First-principles data

| Crystal | Symmetry | experiment | Theory | Remark | ΔE_f [eV atom⁻¹] |
|---|---|---|---|---|---|
| ordered Mg0.75Cd0.25B2 | P6/mmm | - | DFT (PBEsol) | - | 0.03 |
| ordered Al0.5In0.25Ga0.25 | P4/mmm | - | SG4 | - | 0.08 |
| W3MoSO7 | Pm | - | DFT (r2SCAN) | doubtful: it includes the strain energy of another functional's geometry | -1.88 |
| Ca2YGa3 | P4/mmm | - | DFT (r2SCAN) | - | -0.55 |
| LaSeO3Cl | P2_1/m | - | DFT (LDA) | - | -2.13 |
| AuAlO2 | Pna2_1 | - | r2SCAN+D3(BJ) | doubtful: it includes the strain energy of another functional's geometry | -1.91 |
| rhombohedral LaCrO3 | - | LaCrO3 (Pnma): formation enthalpy = -1536 kJ/mol (298.15 K, from solid-state cell emf measured at 875-1175 K) | hybrid DFT (HSE06) | not the ground state | -3.04 |
| WO3 | P2_1/c | WO3 (monoclinic, P21/c): formation enthalpy = -842.7 kJ/mol (298 K) | DFT (PBEsol) | - | -2.21 |
| Cd3SSeTe | P3m1 | - | DFT (r2SCAN) | - | -0.68 |
| Fe6CoNi3 | Amm2 | - | DFT (LDA) | doubtful: it includes the strain energy of another functional's geometry | 0.03 |
| Ti3GaB | Cmcm | - | r2SCAN+SOC | doubtful: it includes the strain energy of another functional's geometry | -0.52 |
| Zr3Ru3Ir3Al2In | Imm2 | - | optB86b-vdW | doubtful: it includes the strain energy of another functional's geometry | -0.77 |
| La2PtGe | Amm2 | - | PET-OMat-S (machine-learned potential) | - | -1.00 |
| Zr4AsO2S | P-6m2 | - | DFT (r2SCAN) | - | -1.91 |
| TiCoPtGa | I-4m2 | - | DFT (r2SCAN) | - | -0.66 |
| Ge5Si2C | P3m1 | - | DFT (PBEsol) | - | 0.28 |